Relaxed structures from a DFT study of interstitial B in HfZrO4 (Cmmm)

They can include metastable forms and reference structures, such as a clean host or a free molecule. Learned potentials proposed many of the starting structures, and made any amorphous part.

A periodic cell (BHf12O48Zr12, charge -3), relaxed in r2SCAN with forces of up to 0.15 eV/Å left:
73
Lattice="6.855 -6.8707 0 -6.855 -6.8707 0 0 0 -9.7154" pbc="T T T"
O -1.264 -10.322 -9.707
O 4.716 -6.874 -9.675
O -2.175 -6.767 -9.668
Hf -0.089 -6.772 -9.713
Hf -3.298 -3.543 -9.696
O -1.222 -3.581 -9.63
O 0.025 -12.386 -8.097
Zr 0.031 -10.25 -8.098
O -3.396 -9.031 -8.097
O 3.509 -9.028 -8.097
O -0.071 -8.149 -8.097
Zr -3.524 -6.955 -8.096
Zr 3.366 -6.931 -8.095
O 0.089 -5.509 -8.096
O -3.449 -4.828 -8.097
O 3.405 -4.8 -8.097
Zr 0.184 -3.386 -8.098
O -0.01 -1.306 -8.097
O -1.222 -3.582 -6.563
O -1.266 -10.323 -6.487
O 1.452 -10.207 -6.469
O -4.841 -6.897 -6.464
O 4.716 -6.873 -6.518
O -2.175 -6.769 -6.524
Hf -0.091 -6.773 -6.481
Hf 6.772 -6.819 -6.457
Hf -3.298 -3.542 -6.497
Hf -3.328 -10.382 -6.43
O 2.008 -6.972 -6.45
O 1.427 -3.422 -6.424
O 3.951 -9.083 -5.027
O -0.394 -8.126 -5.018
O -0.063 -12.366 -4.905
O -3.393 -9.004 -4.867
Zr -3.487 -6.859 -4.857
O -3.438 -4.767 -4.858
Zr 0.198 -10.11 -4.805
Zr 3.35 -7.097 -4.843
O -0.024 -5.542 -4.83
O 3.471 -4.809 -4.846
Zr -0.019 -3.405 -4.84
O -0.03 -1.28 -4.85
Hf -0.054 -13.582 -3.24
O 1.387 -10.835 -3.241
Hf -3.355 -10.373 -3.24
O -1.263 -10.22 -3.24
Hf 3.369 -10.101 -3.24
B 1.862 -8.269 -3.237
Hf -0.13 -6.986 -3.241
O -4.829 -6.896 -3.239
O -2.18 -6.869 -3.24
O 4.727 -6.882 -3.238
O 1.964 -6.703 -3.237
O -1.316 -3.474 -3.239
O 1.374 -3.42 -3.239
Zr 0.2 -10.108 -1.676
O -0.062 -12.366 -1.573
O -3.392 -9.005 -1.612
Zr 3.352 -7.097 -1.632
Zr -3.484 -6.86 -1.621
O -0.025 -5.543 -1.649
O -3.438 -4.768 -1.621
O 3.473 -4.807 -1.633
Zr -0.019 -3.406 -1.64
O -0.03 -1.28 -1.629
O 3.949 -9.085 -1.452
O -0.399 -8.126 -1.459
O 1.427 -3.423 -0.055
Hf -3.326 -10.382 -0.047
O 1.452 -10.204 -0.01
O 2.009 -6.968 -0.026
O -4.84 -6.899 -0.015
Hf 6.774 -6.819 -0.022
